Ti5MnIr6 [Immm] by PBEsol+DMFT => largest lasting moment of a d shell in the paramagnet 2.143 μB, largest instantaneous moment of a d shell 2.791 μB
Mg5In4Al [P4/mmm], (110) surface, 9.0 Å film by LDA => work function 4.1 eV
hexagonal Pd2Ge [P-62m] by HSE06 => theoretical band gap 0.0 eV
BiO2 [Pnna] by RS-DDH => theoretical widest gap near the Fermi level 2.348 eV, theoretical gap between filled and empty levels 2.348 eV; vs experiment: BiO2 (C2/c): optical gap = 2.0 eV (at an unstated temperature)
HfPtS3Se [Pm], 2D slab, 1-layer-thick film by HSE06+D3 => theoretical band gap 1.6 eV
BaSr2CrF8 [P-1], V_Sr^0 defect, 36 atoms per supercell by r²SCAN => net spin moment of the cell 10 μB, largest spin moment on one atom 3.242 μB
RuPS [P21/c], (100) surface, 5.3 Å film by rev-vdW-DF2 => ionization energy 5.2 eV
(110) WMn2Ga surface [Fm-3m], t_film = 8.3 Å by mBEEF => density of states within about 0.2 eV of the Fermi level 0.738 states/eV per atom, spin polarisation near the Fermi level 5.58 %, largest spin moment on one atom 3.008 μB
NbMo2Se6 [Cm], 2D slab, 1-layer-thick film by rVV10 => density of states within about 0.2 eV of the Fermi level 0.554 states/eV per atom
(001) Fe3Si4 surface [C2/m], t_film = 8.9 Å by HSE06 => density of states within about 0.2 eV of the Fermi level 0.166 states/eV per atom, spin polarisation near the Fermi level 10.78 %, largest spin moment on one atom 2.507 μB
calcium nitride fluoride [Fd-3m] by LDA => theoretical smallest direct gap 1.748 eV
(010) Ca2Bi3 surface [C2/m], t_film = 9.0 Å by r²SCAN => density of states within about 0.2 eV of the Fermi level 0.466 states/eV per atom